[r2SCAN] La2Re3B7 (Pcca): volume = 12.7 Å³/atom [expt.: volume 12.64 Å³/atom (diffraction)]
[r2SCAN+rVV10] CdSnGeBr6 (P-31c): electric field gradient V_zz at Cd = -0.071 ×10²¹ V/m², asymmetry parameter of the electric field gradient at Cd = 0.00, electric field gradient V_zz at Sn = 0.38 ×10²¹ V/m², asymmetry parameter of the electric field gradient at Sn = 0.00, electric field gradient V_zz at Ge = 0.59 ×10²¹ V/m², asymmetry parameter of the electric field gradient at Ge = 0.00
[r2SCAN+rVV10] Sn(SH)I (C2/m, no. 12): average Sn Bader charge = 1.04 e, average H Bader charge = 0.01 e, average S Bader charge = -0.52 e, average I Bader charge = -0.53 e
[r2SCAN+rVV10] RbLi2Au2Sb2 (R-3m, no. 166): spectral width of the hyperbolic regime = 0.38 eV, mean imaginary part of the interband dielectric function from 800 to 2500 nm = 9.2
[r2SCAN] LaHf2Co9 (R-3m, no. 166): worst-axis ρ_0λ = 17.6 ×10⁻¹⁶ Ω m², degree of spin polarization of the current = 48 %
[r2SCAN] La3Cu8Ga3 (C2/m): nearest-neighbour bond length d(Cu–Ga) = 2.42 angstrom, minimum Cu–Cu interatomic distance = 2.50 angstrom, nearest-neighbour bond length d(La–Cu) = 2.81 angstrom
[r2SCAN] HfGa3 (I4/mmm): mean imaginary part of the interband dielectric function from 800 to 2500 nm = 29
[r2SCAN] Y3ZrO (Pm-3m): electric field gradient V_zz at O = -1.34 ×10²¹ V/m², asymmetry parameter of the electric field gradient at O = 0.00, magnitude of the O quadrupole coupling constant = 0.827 MHz, maximum oxygen nuclear quadrupole resonance (NQR) frequency = 0.248 MHz
[HSE06] Sr2OTe (P4/nmm, no. 129): calculated minimum direct band gap = 2.80 eV, calculated band gap in the presence of spin-orbit coupling = 2.58 eV, calculated minimum direct band gap with spin-orbit coupling = 2.58 eV
[r2SCAN+rVV10] Cs4SnGe3Cl12 (Im-3m): asymmetry parameter of the electric field gradient at Ge = 0.00, magnitude of the Ge quadrupole coupling constant = 10.5 MHz, maximum germanium nuclear quadrupole resonance (NQR) frequency = 1.75 MHz
[r2SCAN] CoNi2 (P21/m): number of 3d electrons per cobalt atom in filled states = 7.7, centre of gravity of the occupied Co 3d states with respect to the Fermi energy = -2.95 eV, number of 3d electrons per nickel atom in filled states = 8.8, centre of gravity of the occupied Ni 3d states with respect to the Fermi energy = -2.42 eV
[r2SCAN+rVV10] Sr4HfP4 (P-43n, no. 218): nearest-neighbour bond length d(Hf–P) = 2.47 angstrom, nearest-neighbour bond length d(Sr–P) = 3.05 angstrom
[r2SCAN] LaAuAs (P3m1, no. 156): Drude plasma frequency = 3.48 eV, v_F,rms = 4.70 ×10⁵ m/s, ρλ = 20.2 ×10⁻¹⁶ Ω m², minimum unscreened plasma frequency = 3.35 eV, largest principal plasma frequency = 3.71 eV, resistivity–mean free path product along the best axis = 16.9 ×10⁻¹⁶ Ω m²
[r2SCAN] Ca2CuIn3 (Cm, no. 8): elastic constant C11 = 81.8 GPa, elastic constant C12 = 30.2 GPa, elastic constant C13 = 29.0 GPa, elastic constant C22 = 100 GPa, elastic constant C23 = 39.0 GPa, elastic constant C33 = 76.2 GPa
[r2SCAN] Y2Co3Al (R-3m, no. 166): average cobalt spin moment with its induced spin polarisation included = 1.31 μB
[r2SCAN+U] Rb4CuPu3O12 (P1, no. 1): number of 4p electrons per rubidium atom in filled states = 5.9, DOS-weighted average of E − E_VBM over occupied Rb 4p states = -9.37 eV, number of 3d electrons per copper atom in filled states = 9.6, DOS-weighted average of E − E_VBM over occupied Cu 3d states = -0.67 eV, number of 6d electrons per plutonium atom in filled states = 1.7, DOS-weighted average of E − E_VBM over occupied Pu 6d states = -3.69 eV
[r2SCAN+rVV10] NaMgInCl6 (P-31c, no. 163): magnitude of the Mg quadrupole coupling constant = 0.321 MHz, maximum magnesium nuclear quadrupole resonance (NQR) frequency = 0.096 MHz, electric field gradient V_zz at In = 0.80 ×10²¹ V/m², asymmetry parameter of the electric field gradient at In = 0.00, magnitude of the In quadrupole coupling constant = 14.9 MHz, maximum indium nuclear quadrupole resonance (NQR) frequency = 2.48 MHz
[r2SCAN] U4C2N (R-3m, no. 166): nearest-neighbour bond length d(U–C) = 2.48 angstrom, nearest-neighbour bond length d(U–N) = 2.48 angstrom
[r2SCAN] Au4Sn5Bi (Immm): density of states at the Fermi level = 0.45 per eV per atom
[r2SCAN] BaBiF5 (C2/c): elastic constant C11 = 122 GPa, elastic constant C12 = 44.9 GPa, elastic constant C13 = 59.2 GPa, elastic constant C22 = 118 GPa, elastic constant C23 = 52.6 GPa, elastic constant C33 = 91.5 GPa
[r2SCAN] GdTb(PO4)2 (I-4m2, no. 119) (remark: 4f levels left out): calculated minimum direct band gap = 5.19 eV
[r2SCAN] Ti6NiSn2 (P-62m, no. 189): G = 58.1 GPa, modulus of elasticity in tension = 150 GPa, Poisson's ratio = 0.29, crystallographic density D_x = 6.11 g/cm³, bulk modulus of elasticity = 117 GPa, universal elastic anisotropy index = 0.42
[r2SCAN] Sr2In3Sn2 (C2/m): density of states at the Fermi level = 0.28 per eV per atom
[HSE06] Ca8In2SiN4 (Ibam, no. 72): calculated minimum direct band gap = 0.48 eV, calculated band gap in the presence of spin-orbit coupling = 0.42 eV
[r2SCAN] Ag5Ga (C2/m): volume = 17.1 Å³/atom
[r2SCAN] Ba2RhZn3Sn4 (P-4m2, no. 115): Drude plasma frequency = 4.33 eV, v_F,rms = 5.84 ×10⁵ m/s, ρλ = 17.6 ×10⁻¹⁶ Ω m², minimum unscreened plasma frequency = 2.42 eV, largest principal plasma frequency = 5.02 eV, resistivity–mean free path product along the best axis = 13.4 ×10⁻¹⁶ Ω m²
[r2SCAN] Y3Mg2Pd2 (Cmmm, no. 65): G = 25.9 GPa, modulus of elasticity in tension = 67.7 GPa, Poisson's ratio = 0.31, crystallographic density D_x = 5.12 g/cm³, bulk modulus of elasticity = 57.7 GPa, universal elastic anisotropy index = 2.1
[r2SCAN+rVV10] RbAu4TlP2 (I-4, no. 82): volume = 28.5 Å³/atom
[r2SCAN] K2NaPbF8 (P2/m, no. 10): calculated minimum direct band gap = 2.21 eV, calculated band gap in the presence of spin-orbit coupling = 2.16 eV
[r2SCAN] Fe6CoGe (R-3m, no. 166): volume = 11.8 Å³/atom
[r2SCAN] Nd5Mg41 (I4/m, no. 87): neodymium 5d density of states at the Fermi energy per eV per neodymium atom = 1.03
[r2SCAN] ordered LaCu2Ge1.5Si0.5 (P-4m2, no. 115): number of 5d electrons per lanthanum atom in filled states = 2.3, centre of gravity of the occupied La 5d states with respect to the Fermi energy = -2.72 eV, number of 4f electrons per lanthanum atom in filled states = 0.2, centre of gravity of the occupied La 4f states with respect to the Fermi energy = -1.88 eV, number of 3d electrons per copper atom in filled states = 9.7, centre of gravity of the occupied Cu 3d states with respect to the Fermi energy = -3.47 eV